* trigonal HfGaKCl6 (space group P-31c, no. 163): r2SCAN+rVV10 3p-projected electron count per Cl site in the occupied bands 5.4, mean energy of the filled chlorine 3p states measured from the valence band edge -2.38 eV
* tetragonal AuPtZr (space group I4mm, no. 107): r2SCAN V/N 18.1 Å³/atom
* tetragonal SrN2 (space group I4/mmm, no. 139): r2SCAN normalized volume derivative of the magnetic moment, (V/M)(dM/dV) 0.43, bulk modulus 71.8 GPa; vs measured: bulk modulus = 78 GPa (298 K, synchrotron powder XRD in a diamond-anvil cell)
* triclinic TlAsClF3 (space group P-1, no. 2): r2SCAN average QTAIM atomic volume of Tl 31.5 Å3, average QTAIM atomic volume of As 15.8 Å3, average QTAIM atomic volume of Cl 31.6 Å3, average QTAIM atomic volume of F 15.7 Å3
* LaCu6Ga4 (space group P-6m2): r2SCAN (remark: metallic, and in good metals electrons carry most of the heat) Pugh's ratio B/G 2.51, longitudinal acoustic velocity 4.62 km s⁻¹, transverse speed of sound 2.36 km s⁻¹, average sound velocity 2.64 km s⁻¹, T_Debye 317 K, theoretical minimum κ_L 0.84 W m-1 K-1
* trigonal Ba2BO3Br (space group P-3m1, no. 164): r2SCAN Pugh's ratio B/G 2.19, longitudinal acoustic velocity 4.06 km s⁻¹, transverse speed of sound 2.16 km s⁻¹, average sound velocity 2.42 km s⁻¹, T_Debye 261 K, theoretical minimum κ_L 0.61 W m-1 K-1
* tetragonal Au2BaGe2 (space group I4/mmm, no. 139): r2SCAN V/N 23.3 Å³/atom
* trigonal TbGdRb2S4 (space group P-3m1, no. 164): r2SCAN+rVV10 V/N 27.3 Å³/atom